Simulation summary

Al₃AsNP in No. 44
functional: PET-OMat-S (machine-learned potential)
mean atomic volume: 17.4 Å³ per atom

C₆Si₅Sn in No. 25
functional: PET-OMAD-S (machine-learned potential)
mean atomic volume: 11.1 Å³ per atom

As₇In₈Sb in No. 115
functional: GGA-PBEsol
mean atomic volume: 29.0 Å³ per atom

SrMgAuSi2 in F222
functional: optPBE-vdW
mean atomic volume: 21.0 Å³ per atom

MgS in F-43m
functional: AFQMC
mean atomic volume: 22.5 Å³ per atom
experiment: MgS (Fm-3m): volume = 17.61 Å³/atom (diffraction)

IrPd in No. 187
functional: HSE
mean atomic volume: 14.3 Å³ per atom

AsB₂N in No. 115, uniaxially strained by -1.6% along [001]
functional: optPBE-vdW
mean atomic volume: 9.7 Å³ per atom

Rh in P63/mmc, -1% biaxial strain in the (0001) plane
functional: DFT-LDA
mean atomic volume: 13.1 Å³ per atom
experiment: unstrained Rh (Fm-3m): volume = 13.75 Å³/atom (diffraction)

TaPt in P4/nmm
functional: EAM (force field)
remark: doubtful: it relaxed to a cell whose proportions differ from the given one's by over 8%
mean atomic volume: 17.2 Å³ per atom

H₂SiTe in No. 8
functional: r²SCAN+rVV10
remark: doubtful: it relaxed to a cell whose proportions differ from the given one's by over 8%
mean atomic volume: 24.2 Å³ per atom

β-AgMgSb in No. 129, (100) biaxial strain, ε = +1.5%
functional: SCAN+rVV10
mean atomic volume: 22.1 Å³ per atom
experiment: unstrained AgMgSb (I-4c2): volume = 22.27 Å³/atom (diffraction)

AlGa₃O₈Zn₂ in No. 166, (0001) biaxial strain, ε = -3%
functional: r²SCAN
mean atomic volume: 9.7 Å³ per atom

gamma'-CMo, pressurized to 4 GPa
functional: DFT-LDA
mean atomic volume: 10.0 Å³ per atom

Lu₂O₇Si₂ in No. 12
functional: GGA-PBEsol
mean atomic volume: 12.5 Å³ per atom
experiment: volume = 12.51 Å³/atom (293 K, diffraction)

NiPt₂Zr in No. 123
functional: r²SCAN
mean atomic volume: 15.2 Å³ per atom

In₂MnZr₆ in No. 189
functional: r²SCAN
mean atomic volume: 21.6 Å³ per atom

Al₂CS in No. 115, pressurized to 1.5 GPa
functional: DFT-LDA
mean atomic volume: 14.6 Å³ per atom

MgVO3 in Cmcm, -1% uniaxial strain along [001]
functional: PET-OMat-S+D3(BJ) (machine-learned potential)
mean atomic volume: 14.2 Å³ per atom
experiment: unstrained MgVO3 (Cmmm): volume = 13.88 Å³/atom (diffraction)

Al₂O₁₁Sn₄ in No. 2
functional: rVV10
mean atomic volume: 13.0 Å³ per atom

Hf₃O₂S₂Zr in No. 156
functional: GGA-PBEsol
mean atomic volume: 14.0 Å³ per atom

CGe₂PbSi₂ in No. 156, (11-20) biaxial strain, ε = +1%
functional: GGA-PBEsol
mean atomic volume: 20.6 Å³ per atom

CaI₆RbSb in No. 149
functional: GGA-PBEsol
mean atomic volume: 46.7 Å³ per atom

AsBaK in No. 216
functional: r²SCAN
mean atomic volume: 39.6 Å³ per atom

GaAl3N3As in P3m1
functional: HSE
mean atomic volume: 13.1 Å³ per atom

CdPb₂SSe₂ in No. 44
functional: r²SCAN
mean atomic volume: 26.3 Å³ per atom

Al₂As₄In₃Sb in No. 160
functional: GFN1-xTB (tight binding)
mean atomic volume: 25.9 Å³ per atom

ScMnNiPt in F-43m
functional: MACE-MPA-0 (machine-learned potential)
mean atomic volume: 15.4 Å³ per atom

SbRh3 in Pm-3m, -2.4% biaxial strain in the (001) plane
functional: r²SCAN
mean atomic volume: 14.8 Å³ per atom

RuTa₃ in No. 225
functional: r²SCAN+rVV10
mean atomic volume: 16.6 Å³ per atom

Gd2B in R-3m
functional: HSE
mean atomic volume: 25.8 Å³ per atom

Fe₃Y₂Zn in No. 166
functional: MS1
remark: doubtful
mean atomic volume: 16.8 Å³ per atom

T′-CuLa₂O₄ in No. 139
functional: BEEF-vdW
mean atomic volume: 14.8 Å³ per atom
experiment: CuLa2O4 (Cmce): volume = 13.58 Å³/atom (diffraction)